compound & space group & method & result & measured \\
\hline
BaCoSiO4 & Pm & r2SCAN+U & largest atomic magnetic moment 2.42 Bohr magnetons; μ_0M_s 0.00 T; magnetic energy difference ΔE = E$_{other}$ − E$_{FM}$ (lowest-energy other order) -29.5 meV per magnetic atom & - \\
La$_2$MoO$_6$ & C2 & HSE06 & mean atomic volume 16 Å³/atom & La2MoO6 (I-42m): volume 14.85 Å³/atom (diffraction) \\
CaCr2O4 & Pmmn & r2SCAN+rVV10 & formation energy from the elements -2.8 eV/atom & CaCr2O4 (phase not stated): formation enthalpy -2.709 eV/atom (298 K) \\
TeO$_2$ & P$\bar{4}$2$_1$m & r2SCAN+D4 & mean atomic volume 17 Å³/atom & TeO2 (P41212): volume 14.70 Å³/atom (diffraction) \\
TiAsSe & C2/m & r2SCAN+rVV10 & bulk modulus B$_0$ 109 GPa & - \\
RbKGdTaO5 & P4/nmm & r2SCAN & formation energy from the elements -2.9 eV/atom & - \\
LaCoGe$_3$ & I4mm & r2SCAN & formation energy from the elements -0.6 eV/atom & - \\
spinel ZnAl$_2$Se$_4$ & - & r2SCAN & mean atomic volume 21 Å³/atom & ZnAl2Se4 (I-4): volume 23.58 Å³/atom (diffraction) \\
La$_2$Cu$_6$Zn$_{11}$ & R$\bar{3}$m & r2SCAN & calculated density 7.79 g/cm3; atomization energy per atom 2.72 eV/atom; DOS at E$_F$ 0.42 per eV per atom & - \\
CsFeO$_2$ & Fd$\bar{3}$m & r2SCAN+U & largest atomic magnetic moment 3.64 Bohr magnetons; μ_0M_s 0.00 T; magnetic energy difference ΔE = E$_{other}$ − E$_{FM}$ (lowest-energy other order) -399 meV per magnetic atom & CsFeO2 (Pbca): ordered moment 3.9 μB (for Fe, neutron powder diffraction) \\
SnSe & P4/nmm & vdW-DF-cx & calculated VBM–CBM gap 0.0 eV & SnSe (phase not stated): band gap 0.9 eV (indirect, bulk) \\
TiP-type ZrP & - & r2SCAN & formation energy from the elements -1.6 eV/atom & - \\
Na2V3O5 & Cm & r2SCAN+U & largest atomic magnetic moment 1.80 Bohr magnetons; μ_0M_s 0.00 T; abs(P(E$_F$)) 0.0 %; magnetic energy difference ΔE = E$_{other}$ − E$_{FM}$ (lowest-energy other order) -99.5 meV per magnetic atom & - \\
YF3 & I-4 & r2SCAN & magnetic moment per atom 0.0 μB per atom & - \\
SrHgCl$_4$ & I4$_1$/a & HSE06 & calculated smallest valence-to-conduction band separation at the same k-point 4.16 eV & - \\
K$_3$OsNb$_2$O$_9$ & P$\bar{3}$m1 & r2SCAN & magnetic moment per atom 0.0 μB per atom & - \\
PtIn2Te4 & I4/m & r2SCAN & mean atomic volume 33 Å³/atom & - \\
LaCoC & P6$_3$/mmc & r2SCAN & largest atomic magnetic moment 1.12 Bohr magnetons; μ_0M_s 0.00 T; magnetic energy difference ΔE = E$_{other}$ − E$_{FM}$ (lowest-energy other order) -141 meV per magnetic atom & - \\
WMoO6 & Pmc21 & r2SCAN+rVV10 & calculated smallest valence-to-conduction band separation at the same k-point 2.83 eV & - \\
CsClO$_4$·H$_2$O & P2$_1$ & r2SCAN+rVV10 & formation energy from the elements -0.9 eV/atom & - \\
MnCo$_2$As & Cmcm & r2SCAN & largest atomic magnetic moment 3.82 Bohr magnetons; μ_0M_s 0.00 T; abs(P(E$_F$)) 0.0 %; magnetic energy difference ΔE = E$_{other}$ − E$_{FM}$ (lowest-energy other order) -23 meV per magnetic atom & - \\
ZnGeF6 & R-3 & HSE06 & calculated smallest valence-to-conduction band separation at the same k-point 7.31 eV & - \\
Ca2PdGe2 & Immm & r2SCAN & mean atomic volume 22 Å³/atom & - \\
LiFe$_2$Cl$_6$ & Fdd2 & r2SCAN+rVV10 & largest atomic magnetic moment 3.80 Bohr magnetons; μ_0M_s 0.00 T; magnetic energy difference ΔE = E$_{other}$ − E$_{FM}$ (lowest-energy other order) -3 meV per magnetic atom & - \\
RaBa$_2$Cl$_6$ & P$\bar{3}$m1 & r2SCAN & r2SCAN-calculated ε$_{inf}$ 2.79 & - \\
Th$_2$MnSi$_3$ & P6/mmm & r2SCAN & magnetic moment per atom 0.4 μB per atom & - \\
Mn$_2$TaO$_6$ & P4$_2$/mnm & PBE & mean atomic volume 10 Å³/atom & - \\
BaMgMnBi$_2$ & P3m1 & r2SCAN with spin-orbit coupling, self-consistent & self-consistent r2SCAN magnetocrystalline anisotropy constant K 0.14 MJ/m³; MAE per magnetic atom (r2SCAN, self-consistent) 0.149 meV & - \\
Li2EuO2 & P-3m1 & r2SCAN & mean atomic volume 12 Å³/atom & - \\
Zr$_3$Be$_5$Zn & P$\bar{6}$2m & r2SCAN, from the Fermi surface & directionally averaged Drude plasma energy 4.30 eV & - \\
BaZn$_2$P$_2$ & I4/mmm & TASK & calculated TASK lowest direct band gap minus fundamental band gap 0.55 eV & - \\
LiMgH4 & P4/mmm & r2SCAN & mean atomic volume 8 Å³/atom & - \\